First-principles data

| Compound | Symmetry | Case | Method | Remark | Result | expt. |
|---|---|---|---|---|---|---|
| MgCdZnSe3 | P63mc | - | PET-OMAD-S (machine-learned potential) | - | V/N 25.5 Å3/atom | - |
| InAlPAs | Cm | - | GW (G0W0@r2SCAN) | - | computed direct gap E_g,dir 1.982 eV | - |
| NbGa | Cmcm | - | rSCAN | - | average band velocity magnitude at E_F 4.581 10⁵ m/s | - |
| InAlPSb | P222_1 | - | PET-MAD-S 1.6 (machine-learned potential) | - | isotropic shear modulus μ (Hill approximation) 28.41 GPa; VRH Young's modulus 73.22 GPa; Poisson's ratio from the Hill-averaged bulk and shear moduli 0.288; Vickers hardness (empirical model) 4.290 GPa; longitudinal sound velocity v_l (polycrystalline) 4.615 km/s; isotropic aggregate V_S 2.516 km/s | - |
| AgLiSn2Br6 | R3 | fixed NaLiSn2Br6 cell | DD-RSH-CAM | - | computed bandgap energy 4.48 eV | - |
| ScZr3C | Pm-3m | - | PBEsol | - | ħω_p (directional average) 3.610 eV; orientationally averaged ρλ figure of merit 12.31 10⁻¹⁶ Ω m²; Poisson's ratio from the Hill-averaged bulk and shear moduli 0.278; longitudinal sound velocity v_l (polycrystalline) 6.092 km/s; isotropic aggregate V_S 3.380 km/s; Debye temperature (elastic) 417.9 K | - |
| NbTaSi2C4 | P3m1 | -2.4% uniaxial strain along [11-20] | r2SCAN | - | DOS near E_F (about ±0.2 eV) 0.359 states/eV per atom; strain energy per atom 8.097 meV/atom; uniaxial stress σ (positive in tension) -8.750 GPa | - |
| WRu2Cu | Fm-3m | - | vdW-DF3-opt1 | - | DOS near E_F (about ±0.2 eV) 1.067 states/eV per atom; average band velocity magnitude at E_F 3.174 10⁵ m/s | - |
| Ti4AgAl3 | Pmmm | - | rev-vdW-DF2 | - | computed bandgap energy 0.00 eV | - |
| Hf2S4Br3Cl | P1 | - | rev-vdW-DF2 | doubtful: it includes the strain energy of another functional's geometry | heat of formation -1.43 eV atom⁻¹ | - |
| quaternary Heusler MnCoNiSn | F-43m | -1% biaxial strain in the (001) plane | PBEsol+SOC | - | net spin moment 1.22 μ_B/atom | unstrained MnCoNiSn (F-43m): saturation moment per atom 1.2 μB (5 K, magnetisation isotherm to 50 kOe) |
| TaNb2W2Mo | Cmmm | - | LDA | - | heat of formation -0.08 eV atom⁻¹ | - |
| Li3AlGa2O6 | C2/m | - | HSE06 | - | computed bandgap energy 6.50 eV | - |
| HfSi3C4 | P-4m2 | fixed TiSi3C4 cell | LDA | - | computed direct gap E_g,dir 0.755 eV | - |
| marcasite-type RuN2 | - | uniaxial strain ε = +3% along [001] | SCAN | - | strain energy per atom 8.684 meV/atom; uniaxial stress σ (positive in tension) 10.55 GPa | - |
| Ti2Pt2GeSi | R3m | - | PBEsol | doubtful | total (electronic + ionic) dielectric constant 23.5 | - |